First-principles data

Compound, Space group, System, Method, Remark, Result, measured
GaAlP2, "P3m1, #156", -0.75% uniaxial strain along [11-20], DFT (PBE), -, average Poisson strain 0.169 %, -
NaLiBi2O6, R3, -, PW91, -, theoretical band gap E_g 0.69 eV, -
FePtNi6, "P4/mmm, #123", +3% biaxial strain in the (001) plane, DFT (PBEsol), -, atomic volume 11.4 Å^3/atom, -
α-Sn, Fd-3m, -, DFT (PBE), without LO-TO splitting, highest phonon wavenumber at q = 0 (without LO–TO splitting) 176 cm⁻¹, "Sn (alpha (diamond cubic), Fd-3m): highest zone-centre phonon 196.7 cm⁻¹ (film, 300 K, Raman mapping)"